{"compound": "the reaction AlH(CH3)* → AlH* + CH3* on Al/Rh-terminated RhAl(110)", "method": "harmonic transition-state theory on rev-vdW-DF2", "remark": "this method missed its lab check on barriers; the barrier may be far too high, as the path may not begin at the reactant's lowest pose", "log10 of the site-normalized backward rate constant in s⁻¹ at unit coverages, 300 °C": 8.7}
{"compound": "AlHBr(ads) on W(110)", "method": "optB88-vdW//rev-vdW-DF2", "remark": "the same calculation in rev-vdW-DF2 missed its lab check; some starts fell apart, so it may be short-lived", "formation energy referenced to solid aluminum and HBr gas [eV]": -3.14}
{"compound": "amorphous In-Zn oxide (In:Zn = 1:5)", "system": "O atom (bonded to 2 In and 3 Zn; 3.31 Å from the defect) at an O vacancy (charge 0; the missing O was bonded to 1 In and 3 Zn; nearest metals Zn at 1.7 Å, Zn at 1.8 Å, Zn at 2.1 Å, In at 2.2 Å and Zn at 2.9 Å)", "method": "r2SCAN", "remark": "not checked against measurements; a learned potential made the glass; it may ionize in a larger cell; with the core hole its sign may differ", "O 1s BE shift (initial state only) vs. mean O BE of the defect-free film [eV]": 0.42, "initial-state chemical shift of the O 1s XPS binding energy from the same atom's defect-free value [eV]": 0.19}
{"compound": "transition state for C diffusion into Al-terminated RuAl(100)", "system": "θ_C = 1.4 atoms/nm², between the lowest energy minima in the depth ranges 0–2.15 Å and 2.15–4.3 Å", "method": "rev-vdW-DF2", "lower transverse-mode frequency of carbon in the rigid-lattice approximation [cm⁻¹]": 483, "upper transverse-mode frequency of carbon in the rigid-lattice approximation [cm⁻¹]": 841}
{"compound": "non-crystalline In-Zn oxide of metal composition In:Zn = 1:2", "system": "In atom (bonded to 5 O at 2.05 to 2.19 Å), no defects, quench #2", "method": "LAK on r2SCAN geometries", "remark": "such values missed their lab check, which had only other elements; a learned potential made the glass", "¹¹⁵In NMR quadrupolar coupling parameter C_Q [MHz]": -69}
{"compound": "a parallel bilayer of H-MoTe2 in AbA AbA stacking", "system": "sites lettered from the bottom, anions in capitals", "method": "r2SCAN+rVV10", "remark": "not checked against measurements", "energy difference ΔE with respect to the AbA BcB stacking order [meV per unit cell]": 82.85, "interlayer gap Δz between the interfacial atomic planes [Å]": 4.266}
{"compound": "SiMe3Cl adsorbed on GaN(0001), with OH on three in four of the top Ga atoms and H2O on the rest", "system": "coverage 0.95 per nm², reacted: split into SiC3H10O (with OH from the surface, unbound) and Cl (on Ga), 1 Si-Cl bond opened", "method": "RPBE-D3//r2SCAN+rVV10", "remark": "not checked against measurements; the slab has an unscreened polarization field; the surface is metastable, as it has a lower form; other products may be lower", "reactive adsorption energy from the gas (negative if exothermic) [eV]": -1.09}
{"compound": "the gas-phase dissociative ionization e⁻ + Fe(iPr-amd) → Fe + iPr-amd⁺ (rearranged) + 2 e⁻", "system": "iPr-amd: N,N'-diisopropylacetamidinato", "method": "B2GP-PLYP-D3(BJ)//ωB97X-D3(BJ)", "remark": "not checked against measurements; a ground state's spin is unsure", "thermochemical threshold at 0 K [eV]": 8.28}
{"compound": "tellurantimony (antimony telluride)", "system": "Ru-for-Sb substitution", "method": "r2SCAN+rVV10", "Q_Bader(Ru), q = -1 [e]": 0.06}
{"compound": "amorphous In-Ga-Zn oxide (In:Ga:Zn = 4:2:3)", "system": "O atom (of a hydroxyl; neighbours Zn at 2.02 Å (which has 4 O), In at 2.29 Å (6 O), Zn at 2.32 Å (5 O); H at 0.970 Å; 0.97 Å from the defect) at interstitial H (charge +1; as a hydroxyl; nearest metals Zn at 2.3 Å, Zn at 2.6 Å, Zn at 2.7 Å, In at 2.8 Å and In at 2.8 Å)", "method": "r2SCAN ΔSCF", "remark": "a learned potential made the glass; without the cell's charged background, about 0.2 eV higher per unit of positive charge", "O 1s binding energy relative to the average for oxygen in the defect-free film [eV]": 1.75}
{"compound": "hcp Ru(10-10) with 7.6 nm⁻² of F, randomly deposited and then annealed", "system": "mean of 2 samples, cut with its top layer 0.78 Å above the next, 92 Å² surface cell", "method": "r2SCAN", "mean interatomic distance of bonded Ru–F pairs linking added atoms and substrate [Å]": 2.14}
{"compound": "gas-phase reaction SiHMe(OEt)2 → SiMe(OEt) + EtOH", "method": "ωB97M(2)//PBE0-D3(BJ)", "remark": "not checked against measurements", "ΔH‡_298K for a single step [kJ/mol]": 327.8}
{"compound": "aqueous cleavage of the Si-H bond of Si(OSiH3)2(SiH3)-H (a cluster model of silicon's native oxide) by F⁻", "system": "3 added explicit waters, c(etchant) = 1 mol/L, along the associative path", "method": "ωB97M-V/SMD//B3LYP-D4", "remark": "this method missed its lab check; no saddle was found, so a constrained structure stands in for it", "ΔG‡(TS1) vs. separated reactants (Si–F formation, 25 °C) [kJ/mol]": 52.0}
{"compound": "Si(100) 2×1 with both atoms of every dimer bearing one H", "system": "etch step (*O)(*Si)(*SiH)SiH + HCl(g) → (*O)(*Si)SiHCl + *SiH2 (HCl breaking the Si-Si dimer bond; O inserted in one of its back bonds), cell area 1.18 nm²", "method": "ωB97M-V//r2SCAN+rVV10 with a CCSD(T) cluster correction", "remark": "r2SCAN+rVV10 missed its lab check on barriers", "activation energy from the adsorbed state [eV]": 1.80, "saddle-point energy relative to the separated reactants [eV]": 1.51, "energy barrier for the back reaction [eV]": 2.82}
{"compound": "beta-Si3N4", "space_group": "P63/m", "experimental value": "formation enthalpy = -828 kJ/mol (powder, 298.15 K, fluorine combustion calorimetry)", "method": "RPBE//rev-vdW-DF2", "remark": "not checked against measurements; has imaginary modes", "heat of formation [eV atom⁻¹]": -0.88}
{"compound": "bixbyite In2O3", "space_group": "Ia-3", "system": "Mg migration by the vacancy mechanism, path: the lowest for long-range travel, on In's site, paired with a vacancy of In, charge -4", "method": "HSE06", "remark": "the pair may not be bound; a rival form or path lies close; not checked against measurements", "migration volume (positive if pressure raises the barrier) [Å3]": 3.7, "biaxial strain sensitivity of the activation energy for migration, (001) plane, tension positive, signed minimum over orientations [meV/%]": -119, "dE_m/dε for in-plane biaxial strain, (001) plane (ε > 0 in tension, max. over orientations) [meV/%]": 105, "minimum strain derivative of the migration barrier over orientations, uniaxial stress along [110] (tensile strain positive) [meV/%]": -89, "max. dE_m/dε over orientations (uniaxial stress ∥ [110], tensile ε > 0) [meV/%]": 76}
{"compound": "gaseous CdBr2", "system": "name: cadmium dibromide", "method": "B2GP-PLYP-D3(BJ)//ωB97X-D3(BJ)", "remark": "not checked against measurements", "adiabatic IE [eV]": 10.45, "vertical EA [eV]": 0.72, "electron affinity E(optimized neutral) − E(optimized anion) [eV]": 1.57, "anion vertical detachment energy [eV]": 2.57}
{"compound": "gaseous GeMe(CF3)⁻", "system": "doublet, anion of: methyl(trifluoromethyl)germanium", "method": "ωB97X-D3(BJ)", "Hirshfeld charge on Ge [e]": -0.31, "sum of Hirshfeld atomic charges over the CH3 ligand [e]": -0.28, "q_Hirshfeld(CF3) [e]": -0.41, "Hirshfeld atomic spin population of germanium": 0.83, "Hirshfeld spin population on the methyl ligand": 0.08, "net spin population on the trifluoromethyl moiety from Hirshfeld partitioning": 0.09}
{"compound": "tellurium-doped tetragonal-phase HfO2 (P42/nmc), doping level 3.12% of cation sites", "system": "0 GPa, Hf31TeO64 quasirandom supercell, single configuration", "method": "HSE06 on r2SCAN+rVV10 geometries", "remark": "the same calculation in r2SCAN+rVV10 missed its lab check", "energy referenced to the polar Pca21 structure [meV per formula unit]": 81.3}
{"compound": "metathesis reaction SiBr4 + BH3 → SiHBr3 + BH2Br in the gas phase", "method": "ωB97X-D3(BJ)", "entropy change of the reaction at 298 K and 1 bar [J/(mol K)]": 31.1, "zero-point energy difference (products minus reactants) [kJ/mol]": 5.1}
{"compound": "aqueous conversion of [Ge(H2PO4)2(OH)2(H2O)] (trigonal bipyramidal, singlet, ligand bound by 2 phosphoryl O, protonated at phosphoryl O ×4) to [Ge(H2PO4)(H3PO4)(OH)3] (trigonal bipyramidal, singlet, ligand bound by 2 phosphoryl O, protonated at phosphoryl O ×5)", "system": "balanced by liquid water; ligand, in any protonation state: phosphate", "method": "PBE0-D3(BJ)/SMD//B3LYP-D4 with no outer waters", "remark": "not checked against measurements", "standard Gibbs energy difference (products − reactants) at 25 °C [kJ/mol]": 1.5}
{"compound": "hydroxylated m-ZrO2(-111) with 4.5 bridging OH/nm²", "system": "reaction O-H* + HfCl4 → O-HfCl3* + HCl, lateral cell area 1.33 nm², under 10 Pa of gas", "method": "transition-state theory on rev-vdW-DF2//r2SCAN+rVV10", "remark": "this method missed its lab check on sticking probabilities; a higher saddle may lie on the way; an unconfirmed saddle; the saddle covers only part of the step; the saddle may be that of another motion; with estimated vibrations", "log10 of the reverse rate constant in s⁻¹ at 250 °C": 10.8, "base-10 logarithm of the reactive sticking coefficient, 250 °C": 0.0}
{"compound": "Al_Ir in Ir(100) (site depth 3.8 Å)", "method": "rev-vdW-DF2", "remark": "the real surface reconstructs, unlike this one", "Δz of Al from the topmost clean-surface atoms (positive outward) [Å]": -3.79, "off-center displacement of Al [Å]": 0.02, "shortest Al–Ir distance [Å]": 2.71, "Bader charge of the aluminum atom [e]": 2.11, "maximum host-atom displacement [Å]": 0.02}
{"compound": "ZrO2 (polar orthorhombic Pca2₁) doped with Cd on 3.12% of the cation sublattice and charge-balanced by vacancies on 1.56% of O sites", "system": "0 GPa, Zr31CdO63 quasirandom supercell, single configuration", "method": "HSE06", "remark": "not checked against measurements", "lattice constant a [Å]": 5.268, "b [Å]": 5.059, "c-axis length [Å]": 5.101}